Simulation summary

Formula	Space group	System	Method	V/N [Å³ per atom]	experiment
Hf$_{2}$TaNbC$_{4}$	C2/m, monoclinic	+1.5% (001) biaxial strain	r²SCAN	12	-
Sr$_{2}$TiFeO$_{6}$	P4/mmm, tetragonal	-	GGA-PBEsol	11	-
LiMg3	Fm-3m	-	GGA-PBE	22	-
Ga$_{6}$AlP$_{2}$As$_{5}$	R3m, rhombohedral	uniaxial strain ∥ [0001]: +2%	r²SCAN	22	-
ordered Cd$_{0.5}$Hg$_{0.5}$Te	Pmn2$_{1}$, orthorhombic	-	Stillinger-Weber (force field)	34	-
Hg$_{2}$PbS$_{2}$Se	I$\bar{4}$m2, tetragonal	-	GGA-PBEsol	30	-
Ca2HfMnBi4	P-4m2	+0.75% biaxial strain in the (001) plane	GGA-PBEsol	27	-
ordered Mg$_{0.5}$Cd$_{0.5}$Te	P$\bar{4}$m2, tetragonal	-	GGA-PBEsol	34	-
Y$_{2}$Sc$_{3}$GaN$_{6}$	C2/m, monoclinic	-	GGA-PBE	12	-
Nb$_{2}$CN	P$\bar{3}$m1, trigonal	-1% (0001) biaxial strain	LAK	11	-
Si$_{7}$C	P$\bar{4}$3m, cubic	-	GFN1-xTB (tight binding)	19	-
w-AlN	-	uniaxial strain ∥ [11$\bar{2}$0]: -1.5%	rev-vdW-DF2	11	unstrained AlN (P63mc): volume = 10.43 Å³/atom (diffraction)